Computed values

formula	symmetry	case	functional	volume per atom [A^3/atom]	experiment
AgAuSn	I4mm	-	OFR2	19	-
Mg3Sc4Zr	P4/mmm	-	GGA-PBEsol	23	-
RuCoNiAl3	P4mm	+1% biaxial strain in the (001) plane	MS-B86bl	12	-
ScRh3	P6_3/mmc	-	r²SCAN	15	ScRh3 (Pm-3m): volume 14.93 Å³/atom (diffraction)
Hf3Sn	P63/mmc	-	SevenNet-l3i5 (machine-learned potential)	22	-
CdZn3S4	P-4m2	-	HSE12+SOC	21	-
Ti2Ru3Al	P4/mmm	-	AM05	14	-
Al4N3P	Cm	-	LDA	12	-
Au2Cu2InSn	I4mm	-	LDA	17	-
PdTeO4	C2/c	-	GGA-PBEsol	16	-
MgGaAlSe2STe	P1	-	N12	26	-
chalcopyrite CuBSe2	I-42d	under uniaxial strain of -4.5% in the [001] direction	r²SCAN	17	-
MoPdSe4	P21/c	-	BEEF-vdW	20	-
La6As3P	Cm	+1.5% uniaxial strain along [100]	r2SCAN+SOC	34	-
Ba2LaBiO6	Fm-3m	-	r2SCAN+rVV10	17	-
Sr2CaIn3Bi6	C2/m	-	vdW-DF-cx	30	-